{"formula": "Ni2Ge", "sg": "P63/mmc", "case": "on the lattice of Ni2In", "xc": "PBE", "net magnetic moment μ [μB per atom]": 0.00}
{"formula": "beta-quartz germanium dioxide", "xc": "LDA", "volume per atom [Å³ per atom]": 15.6, "expt.": "GeO2 (P42/mnm): volume 9.26 Å³/atom (diffraction)"}